DFT results

Experiment gives Y2O3 (Ia-3) a band gap of 5.6 eV (approximate) and a band gap of 5.5 eV (bixbyite). According to HSE06, cubic Y2O3 (Ia-3) has a calculated lowest direct bandgap of 5.68 eV and a calculated band gap including spin-orbit coupling of 5.65 eV. According to r²SCAN+rVV10, the (01-18) surface of BiSbTeSe2 (R3m) has a γ_surf of 0.38 J/m^2. According to r²SCAN+rVV10, ordered In0.5GaAl0.5O3 (Cm) has a G-modulus of 70 GPa and an elastic modulus (E) of 186 GPa. Experiment gives Al5O12Y3 (Ia-3d) a volume of 10.80 Å³/atom (293 K, diffraction). At the r2SCAN level, YAG (Al5O12Y3) (Ia-3d) shows an atomic volume of 10.8 Å³/atom. At the TASK level, realgar (As4S4) shows a TASK-calculated energy separation between the lowest direct gap and the fundamental gap of 0.20 eV. According to r2SCAN, a (1 1 0)-oriented surface of Ba2GaN (Pnma) has a vacuum work function of 2.10 eV. According to r2SCAN, a (11-22)-oriented surface of SiSn3Zr5 (P63/mcm) has a γ_surf of 1.61 J/m^2. At the r²SCAN+U+rVV10 level, Ba16HgI48Mn7 (P-1) (remark: the magnetic order is undecided) shows a maximum on-site magnetic moment of 4.61 Bohr magnetons, a saturation magnetization of 0.02 T and an energy gain of the FM state over the most stable alternative spin configuration of -1 meV per magnetic atom.